DFT results

1. C8H20Cu2I2N4S4 [P-1], -0.75% biaxial strain in the (010) plane: rVV10 energy relative to the unstrained cell 0.077 meV/atom, mean in-plane stress, positive in tension -0.145 GPa
2. GeBiSbSe4 [Pm, #6], Pm order with 56% unlike pairs: r2SCAN+rVV10 formation energy -0.3 eV/atom
3. Mn2P [P6_3/mmc, #194]: HISS theoretical band gap 0.0 eV; vs observed: Mn2P (P-62m): band gap 0 eV (a metal, no gap)
4. TiMnO3 [R3c]: GGA-PBEsol net magnetic moment 0.0 μB/atom